First-principles data

YNiRh (space group P-6m2) | HSE06 hybrid DFT | volume per atom: 18.0 Å^3/atom
InTeI (space group P-1) | optPBE-vdW | volume per atom: 41.5 Å^3/atom [experiment: InTeI (P21/c): volume 38.96 Å³/atom (diffraction)]
TaPd$_5$ (space group P2/m) | vdW-DF-cx | volume per atom: 15.0 Å^3/atom
Y$_3$BiO$_7$ (space group Cmcm) | r2SCAN meta-GGA | volume per atom: 13.8 Å^3/atom
AuGaSTe (space group I212121) | r2SCAN+D3(BJ)-ATM | volume per atom: 25.1 Å^3/atom
ZrTe2 (space group R-3m), at 3 GPa | DFT-LDA | volume per atom: 27.6 Å^3/atom
Nb$_2$MoCo (space group P4/mmm), +1.2% uniaxial strain along [001] | HSE06 hybrid DFT | volume per atom: 15.8 Å^3/atom
La$_2$InGa$_3$Al$_4$ (space group Amm2), +1.6% uniaxial strain along [001] | HSE12s | volume per atom: 21.5 Å^3/atom